Q: What does SCAN give for ordered Hf₀.₅Ti₁.₅N (space group Amm2, orthorhombic)?
A: The DOS within ~0.2 eV of EF is 0.445 states/eV per atom.

In the lab, VSrKO4 (Pnma) shows a = 7.4, b = 5.812, c = 9.961 Å (diffraction, on the paper's own axes).
Task: estimate the DFT (PBE) result for VSrKO₄ (space group Pnma, orthorhombic) (-3% biaxial strain in the (100) plane).
Answer: lattice parameter a 7.678 Å, cell length b 5.751 Å, c-axis lattice parameter 9.777 Å, crystal density 3.718 g/cc, average nearest-neighbor distance 1.971 Å and shortest center-to-vertex distance in the Sr coordination polyhedron 2.537 Å

Q: What does MACE-MPA-0 (machine-learned potential) give for Ni₃Pt₄Fe₃Mn₂ (space group Amm2, orthorhombic)?
A: The incompressibility is 172 GPa.

Task: estimate the SevenNet-l3i5 (machine-learned potential) result for Hf2S2SeTe (space group P3m1) (remark: doubtful: it includes the strain energy of another functional's geometry).
Answer: formation energy from the elements -1.2 eV atom⁻¹